[PBE] Li2O2Pd (Immm), +2% biaxial strain in the (100) plane: volume = 10.9 Å³ per atom [experimental value: unstrained Li2O2Pd (Immm): volume 10.41 Å³/atom (diffraction)]
[SevenNet-l3i5 (machine-learned potential)] Li2NbO6Ta (R-3): bulk modulus = 138 GPa
[r²SCAN+D3(BJ)] alpha-SnO (P4/nmm) (remark: doubtful: the gap is so narrow that the bands may be crossed or inverted): calculated band gap = 0.08 eV [experimental value: band gap 0.7 eV]
[MACE-MPA-0 (machine-learned potential)] Bi3O14PSi2 (P1): formation energy = -1.62 eV per atom
[r²SCAN+rVV10] AlCTaZr (P63mc): density of states within about 0.4 eV of the Fermi level = 0.316 states/eV per atom
[GLLB-SC] O8Sn3Zr (I-42m): calculated band gap = 3.89 eV
[PBEsol] CoFeNiPt (Pmmm): lattice constant a = 3.583 Å, lattice constant b = 3.608 Å, lattice constant c = 3.685 Å, density = 12.85 g/cm³, mean distance to the nearest neighbour = 2.542 Å, shortest distance from Co to its first shell of neighbours = 2.542 Å
[LDA] BiNi6SbSn2 (Pmm2): density of states within about 0.2 eV of the Fermi level = 0.538 states/eV per atom
[PET-OMat-S (machine-learned potential)] Ge3Si5Ti2Zr2 (C2) (remark: without LO-TO splitting): highest zone-center phonon frequency = 358 cm⁻¹
[optB86b-vdW] Ba2CsI2P (P-6m2), +1.12% shear strain between [0001] and [11-20]: mean electron effective mass = 0.40 electron masses
[vdW-DF-cx] AlIn4P5 (R3m), +2% uniaxial strain along [0001]: hole mass (harmonic mean over directions) = 0.181 m_e
[PET-OMat-S (machine-learned potential)] CdCo3O4 (P3m1) (remark: not the ground state; without LO-TO splitting): highest zone-center phonon frequency = 535 cm⁻¹
[PBEsol] beta-NaFeO2-type InLiSe2: volume = 25.9 Å³ per atom
[PET-MAD-S 1.6+D3(BJ) (machine-learned potential)] BiSb3SeTe5 (R3m) (remark: without LO-TO splitting): highest zone-center phonon frequency = 186 cm⁻¹
[rigid-ion Morse (force field)] GeO6Si2 (C222), +1% uniaxial strain along [100]: volume = 14.9 Å³ per atom
[PET-OMat-S (machine-learned potential)] B4Fe5Mn2Ni (Pm): volume = 9.0 Å³ per atom
[PBEsol+U] O3-CoNaO2 (remark: doubtful): hole mass (harmonic mean over directions) = 3.285 m_e
[r2SCAN] P2TaV (C2): formation energy = -0.91 eV per atom
[vdW-DF2] AlBN2 (P-6m2): volume = 13.3 Å³ per atom
[MACE-MPA-0 (machine-learned potential)] hcp Cu (P63/mmc), +3% biaxial strain in the (11-20) plane: lowest optical phonon at the zone centre (negative if imaginary) = 83.78 cm⁻¹
[PBE] BO3V (R-3c), on the lattice of AlBO3: transverse speed of sound in a polycrystal = 4.998 km/s, elastic Debye temperature = 829.2 K
[MACE-MPA-0 (machine-learned potential)] AlN5Y4 (R-3m) (remark: without LO-TO splitting): highest zone-center phonon frequency = 579 cm⁻¹
[GLLB-SC] BiF6Na (Fm-3m) (remark: doubtful: the pseudopotential, basis or grid may have caused an error): hole mass (harmonic mean over directions) = 6.997 m_e
[PBEsol] Bi2In2Ni3 (C2/m): density of states within about 0.2 eV of the Fermi level = 0.504 states/eV per atom
[PBEsol] BaFe2HfO6 (P4/mmm): net magnetic moment = 0.54 μB per atom
[LDA] AlNi4Y (P-6m2), +2% biaxial strain in the (10-10) plane: density of states within about 0.2 eV of the Fermi level = 0.735 states/eV per atom
[PET-OMat-S (machine-learned potential)] LaO2SV (P4/mmm) (remark: not the ground state): volume = 15.5 Å³ per atom
[EAM (force field)] Al7Ni (P-6m2), +0.75% biaxial strain in the (0001) plane: energy relative to the unstrained cell = 0.781 meV/atom, mean in-plane stress, positive in tension = 1.025 GPa
[r2SCAN] Co2Li2O9Ta2 (P-3c1): net magnetic moment = 0.00 μB per atom
[rVV10] W4SeTe7 (Pm): lattice constant a = 6.173 Å, lattice constant b = 3.565 Å, lattice constant c = 14.18 Å, density = 9.088 g/cm³, mean distance to the nearest neighbour = 2.720 Å, β of the conventional cell = 90.03 °
[PET-OMAD-S (machine-learned potential)] GaLaPtZn (R3m): formation energy = -0.74 eV per atom
[PBE] GaLiSSe, 2D sheet, on the lattice of InGaSSe: mean distance to the nearest neighbour = 2.461 Å, height between the outermost atoms = 4.158 Å